SevenNet-0 (machine-learned potential) predicts that ordered Mg0.75Hg0.25O in P-6m2 has a formation energy of -1.96 eV/atom.

DFT-PBEsol predicts that ordered YSc0.5In0.5N2 in P4/mmm has a lowest optical phonon at the zone centre (negative if imaginary) of -149.2 cm⁻¹.

DFT-r2SCAN gives LuScB2O6 in R-3 (-1% axial strain in the [0001] direction) (remark: without LO-TO splitting) a highest zone-center phonon of 1243 cm-1.

DFT-PBEsol gives Ti2Ir2BiSb in P-4m2 (remark: doubtful) a static dielectric constant of 27.9.

OFR2 predicts that ScTaO4 in I-4m2 has a hole mass (harmonic mean over directions) of 1.778 m_e.

LDA (VWN) gives MoAs2 in C2/m (+1.6% isotropic strain within the (001) plane) a density of states within about 0.2 eV of the Fermi level of 0.418 states/eV per atom.

PET-OMat-S (machine-learned potential) predicts that ordered Ge0.4375Sn0.5625 in P3m1 (remark: without LO-TO splitting) has a highest zone-center phonon of 235 cm-1.

DFT-HSE06 predicts that MgScCu2 in Fm-3m (-1% biaxial strain in the (111) plane) (remark: without LO-TO splitting) has a highest zone-center phonon of 276 cm-1.

TASK gives CrSnO2 in P63/mmc (+1.5% isotropic strain within the (11-20) plane) a density of states within about 0.2 eV of the Fermi level of 0.095 states/eV per atom, a spin polarisation near the Fermi level of 7.02 % and a largest spin moment on one atom of 3.154 μB.

DFT-PBEsol predicts that InAlO3 in Pm-3m has a lowest optical phonon at the zone centre (negative if imaginary) of -313.1 cm⁻¹.

DFT-r2SCAN gives ordered Rb0.5Li0.5Br in Immm (-0.75% axial strain in the [100] direction) a volume of 31.4 Å³/atom. Experiment gives unstrained Rb0.5Li0.5Br (Cmcm) a volume of 31.56 Å³/atom (diffraction).

optB88-vdW predicts that Sr3AuN in Pm-3m has a Poisson's ratio (Hill average) of 0.258, a longitudinal speed of sound in a polycrystal of 3.747 km/s, a transverse speed of sound in a polycrystal of 2.141 km/s and an elastic Debye temperature of 234.9 K.

PBEsol+DMFT predicts that TiW4 in I4/m has a largest lasting moment of a d shell in the paramagnet of 0.100 μB, a largest instantaneous moment of a d shell of 1.588 μB and a mass enhancement of the quasiparticles of 1.039.

DFT-r2SCAN predicts that Ta2O5 in Pmmn (-3% isotropic strain within the (001) plane) (remark: doubtful) has a shortest distance from O to its first shell of neighbours of 1.802 Å and a longest distance from O to its first shell of neighbours of 2.165 Å.

DFT-r2SCAN predicts that NaScS2 in R3m has a lattice constant a of 3.738 Å, a lattice constant c of 20.26 Å, a density of 2.684 g/cm³ and a mean distance to the nearest neighbour of 2.662 Å.

SevenNet-0 (machine-learned potential) gives Ta3Mo3Ge2Si in P-62m a shear modulus (Hill average) of 34.56 GPa, a Young's modulus (Hill average) of 97.38 GPa, an elastic constant C11 of 228.1 GPa, an elastic constant C12 of 162.6 GPa, an elastic constant C13 of 158.3 GPa and an elastic constant C33 of 195.6 GPa.

OFR2 gives SrCaZnAs2 in Cmc21 (remark: doubtful) an electron effective mass of 0.14 m_e.

DFT-PBEsol gives ilmenite TiFeO3 (remark: without LO-TO splitting) a highest zone-center phonon of 615 cm-1. In experiments on it, the highest zone-centre phonon is 681.7 cm⁻¹ (ilmenite, 300 K, Raman spectroscopy).

MACE-MPA-0 (machine-learned potential) predicts that Co2NiAl3 in P4/mmm has a volume of 11.7 Å³/atom.

DFT-r2SCAN predicts that Ta2WTi in Fm-3m (remark: without LO-TO splitting) has a highest zone-center phonon of 222 cm-1.

MACE-MPA-0 (machine-learned potential) gives IrPdIn in C2/m (remark: without LO-TO splitting) a highest zone-center phonon of 173 cm-1.

optB88-vdW gives HfNbTi2N2 in Pm a density of states within about 0.2 eV of the Fermi level of 0.475 states/eV per atom.

DFT (LDA) gives Mg2AuIn in Cmmm a lowest optical phonon at the zone centre (negative if imaginary) of -26.25 cm⁻¹.

r2SCAN+SOC predicts that Cu6ZnGa in P-6m2 has a formation energy of -0.09 eV/atom.

DFT (LDA) gives Ba5Mg in P4/mmm (remark: doubtful: it includes the strain energy of another functional's geometry) a formation energy of 0.05 eV/atom.

DFT-HSE06 predicts that Ti2Nb2CN3 in P4mm has a formation energy of -1.33 eV/atom.

DFT-r2SCAN predicts that alpha′-Ag3In in Pm-3m has a resistivity at 300 K of 5.8 μΩ cm.

AM05 gives MoAuZn in P4mm a density of states within about 0.2 eV of the Fermi level of 0.588 states/eV per atom.

DFT-PBEsol gives GdRhH6 in R-3m a magnetic moment of 0.88 μB/atom.

DFT-PBEsol gives Mg4Rh4PbSi3 in I4mm a bulk modulus of 99 GPa.

DFT-r2SCAN predicts that ordered In0.2Al0.8Sb0.2As0.8 in Imm2 (under 6 GPa) has a lattice constant a of 4.024 Å, a lattice constant b of 20.31 Å, a lattice constant c of 5.679 Å, a density of 4.610 g/cm³, a mean distance to the nearest neighbour of 2.438 Å and a mean distance from the In site to its 4 nearest neighbours of 2.637 Å.

r2SCAN+rVV10 predicts that Sn2Pb3SeTe4 in R3m (remark: doubtful) has an electron effective mass of 0.13 m_e.